Computed values

At the GGA-PBE level, NiPdSi₂ in P2₁, monoclinic (+0.5% biaxial strain in the (010) plane) shows a volume of 13 Å^3/atom.
At the r²SCAN level, Cr₂Hf in P6₃/mmc, hexagonal shows a volume of 15 Å^3/atom.
At the GGA-PBEsol level, Mo₂W in P3̄m1, trigonal (+3% uniaxial strain along [0001]) shows a volume of 16 Å^3/atom.
At the PET-OMat-S+D3(BJ) (machine-learned potential) level, Y3Sc2InN6 in P2/m shows a volume of 13 Å^3/atom.
According to GGA-PBEsol, Na2SiO3 in Cmc21 (+1% biaxial strain in the (010) plane) has a volume of 13 Å^3/atom. As measured, unstrained Na2SiO3 (Cmc21) has a volume of 12.58 Å³/atom (diffraction).
According to rigid-ion Morse (force field), Mg₄O₈SiSn in F4̄3m, cubic has a volume of 11 Å^3/atom.
At the optB88-vdW level, 2H-Te₂W shows a volume of 27 Å^3/atom.
According to GGA-PBE, CdHg₂Te₃ in C2, monoclinic (-1.2% biaxial strain in the (001) plane) has a volume of 33 Å^3/atom.
According to GGA-PBE, elpasolite Cl₆Cs₂LiY has a volume of 30 Å^3/atom. When Cl6Cs2LiY (Fm-3m) is measured, the volume is 28.82 Å³/atom (diffraction).
At the PET-OMAD-S (machine-learned potential) level, zincblende AsGa shows a volume of 23 Å^3/atom. As measured, it has a volume of 22.59 Å³/atom (diffraction).
According to GGA-PBE, Cd₃Ga₂O₈Si in Cm, monoclinic has a volume of 12 Å^3/atom.
According to GGA-PBE, SSe₂Sn₄Te in Cm, monoclinic has a volume of 29 Å^3/atom.
At the PET-OMAD-S+D3(BJ) (machine-learned potential) level, Li₂NbO₆Ta in R3, rhombohedral (+1.5% uniaxial strain along [1-100]) shows a volume of 10 Å^3/atom.
At the GGA-PBEsol level, Cu2HOI in Pnma (at 4 GPa) shows a volume of 15 Å^3/atom.
According to GGA-PBE, Co3Ag3Sn2 in R3m (no spin) has a volume of 16 Å^3/atom.
At the MACE-MPA-0 (machine-learned potential) level, O₂Sn in C2/c, monoclinic shows a volume of 17 Å^3/atom. In experiments on O2Sn (P42/mnm), the volume is 11.92 Å³/atom (diffraction).